{"compound": "SbBN2", "space_group": "R3m", "method": "DFT-LDA", "electronic density of states near the Fermi level (within about 0.2 eV) [states/eV per atom]": 0.241, "mean Fermi speed [10⁵ m/s]": 4.800}
{"compound": "IrCu2", "space_group": "I4/mmm", "system": "-1.5% isotropic strain within the (110) plane", "method": "DFT-LDA", "electronic density of states near the Fermi level (within about 0.2 eV) [states/eV per atom]": 0.867, "mean Fermi speed [10⁵ m/s]": 3.891, "strain energy per atom [meV atom⁻¹]": 5.283, "average in-plane stress (σxx + σyy)/2 (tensile > 0) [GPa]": -5.093}
{"compound": "La2RuAlO6", "space_group": "P4/mmm", "system": "at 16 GPa", "method": "r²SCAN", "electronic density of states near the Fermi level (within about 0.2 eV) [states/eV per atom]": 0.241}
{"compound": "Ge2BiGaTe5", "space_group": "P3m1", "method": "DFT-LDA", "electronic density of states near the Fermi level (within about 0.2 eV) [states/eV per atom]": 0.379}
{"compound": "Sc2RuAlO6", "space_group": "C2/m", "system": "at a pressure of 12 GPa", "method": "GGA-PBE", "electronic density of states near the Fermi level (within about 0.2 eV) [states/eV per atom]": 0.311}
{"compound": "InAlAsSb", "space_group": "P3m1", "system": "-2% uniaxial strain along [11-20]", "method": "r²SCAN", "electronic density of states near the Fermi level (within about 0.2 eV) [states/eV per atom]": 0.013}
{"compound": "beta-tin", "space_group": "I41/amd", "system": "-2.4% [110] uniaxial strain", "method": "MS2", "electronic density of states near the Fermi level (within about 0.2 eV) [states/eV per atom]": 0.489, "mean Fermi speed [10⁵ m/s]": 12.55}
{"compound": "RuCuAg", "space_group": "I4mm", "system": "+0.5% isotropic strain within the (110) plane", "method": "GGA-PBE", "electronic density of states near the Fermi level (within about 0.2 eV) [states/eV per atom]": 0.886, "mean Fermi speed [10⁵ m/s]": 3.959}
{"compound": "L12 MnPd3", "method": "PW91", "electronic density of states near the Fermi level (within about 0.2 eV) [states/eV per atom]": 0.918, "mean Fermi speed [10⁵ m/s]": 3.542, "spin polarization P close to the Fermi level [%]": -17.12, "highest spin moment of any atom [μ_B]": 3.975, "observed": "MnPd3 (tetragonal, I4/mmm): ordered moment = 4.1 μB (for Mn, 77 K)"}
{"compound": "Co2PtNi2", "space_group": "R-3m", "method": "GGA-PBE", "electronic density of states near the Fermi level (within about 0.2 eV) [states/eV per atom]": 1.197, "spin polarization P close to the Fermi level [%]": -73.18, "highest spin moment of any atom [μ_B]": 1.829}
{"compound": "AuPdSn2", "space_group": "P-3m1", "method": "GGA-PBEsol", "electronic density of states near the Fermi level (within about 0.2 eV) [states/eV per atom]": 0.329, "mean Fermi speed [10⁵ m/s]": 10.30}
{"compound": "ZrPd3Si3Ge", "space_group": "Pm", "method": "GGA-PBEsol", "electronic density of states near the Fermi level (within about 0.2 eV) [states/eV per atom]": 0.381}
{"compound": "tin disulfide", "space_group": "P63/mmc", "method": "PBE+D3(BJ)", "remark": "doubtful", "electronic density of states near the Fermi level (within about 0.2 eV) [states/eV per atom]": 0.141}
{"compound": "copper indium telluride", "space_group": "R3m", "method": "GGA-PBEsol", "electronic density of states near the Fermi level (within about 0.2 eV) [states/eV per atom]": 0.132}
{"compound": "AgMgAuSn", "space_group": "F-43m", "system": "constrained to the LiMgAuSn lattice", "method": "revPBE", "electronic density of states near the Fermi level (within about 0.2 eV) [states/eV per atom]": 0.315, "mean Fermi speed [10⁵ m/s]": 8.800}
{"compound": "FeCoPdNi", "space_group": "Pmmm", "system": "[001], [100] shear strain component = +1.2%", "method": "GGA-PBEsol", "electronic density of states near the Fermi level (within about 0.2 eV) [states/eV per atom]": 0.727, "spin polarization P close to the Fermi level [%]": -61.18, "highest spin moment of any atom [μ_B]": 2.848, "strain energy per atom [meV atom⁻¹]": 0.704, "shear stress σs [GPa]": 1.621}
{"compound": "indium phosphide", "space_group": "P4/nmm", "method": "DFT-LDA", "remark": "doubtful", "electronic density of states near the Fermi level (within about 0.2 eV) [states/eV per atom]": 0.276}
{"compound": "Au4In3Sn", "space_group": "Pmm2", "system": "-3% isotropic strain within the (010) plane", "method": "GGA-PBEsol", "remark": "doubtful: the k-mesh, or the interpolation on it, may be too coarse", "electronic density of states near the Fermi level (within about 0.2 eV) [states/eV per atom]": 0.318}
{"compound": "B2 MgY", "method": "GGA-PBE", "electronic density of states near the Fermi level (within about 0.2 eV) [states/eV per atom]": 1.252, "mean Fermi speed [10⁵ m/s]": 2.993}
{"compound": "Pt6GaBi", "space_group": "P4/mmm", "method": "GGA-PBE", "electronic density of states near the Fermi level (within about 0.2 eV) [states/eV per atom]": 0.508}
{"compound": "2H-gold", "system": "[1-100], [0001] shear strain component = +3.6%", "method": "r²SCAN", "electronic density of states near the Fermi level (within about 0.2 eV) [states/eV per atom]": 0.286, "mean Fermi speed [10⁵ m/s]": 13.72, "strain energy per atom [meV atom⁻¹]": 1.895, "shear stress σs [GPa]": 0.902}
{"compound": "Li2Cd2NAs", "space_group": "R3m", "system": "constrained to the Li2Cd2NP lattice", "method": "GGA-PBEsol", "electronic density of states near the Fermi level (within about 0.2 eV) [states/eV per atom]": 0.094}
{"compound": "Hg2SSe", "space_group": "R-3m", "method": "DFT-LDA", "electronic density of states near the Fermi level (within about 0.2 eV) [states/eV per atom]": 0.429, "mean Fermi speed [10⁵ m/s]": 5.479, "shear modulus (VRH average) [GPa]": 29.90, "isotropic Young's modulus in the Voigt–Reuss–Hill (VRH) scheme [GPa]": 81.22, "elastic tensor component C33 [GPa]": 124.5, "elastic tensor component C44 [GPa]": 39.60}
{"compound": "awaruite (Ni3Fe)", "method": "GGA-PBE", "electronic density of states near the Fermi level (within about 0.2 eV) [states/eV per atom]": 0.766, "spin polarization P close to the Fermi level [%]": -60.83, "highest spin moment of any atom [μ_B]": 2.899, "observed": "ordered moment = 2.97 μB (for Fe, neutron diffraction)"}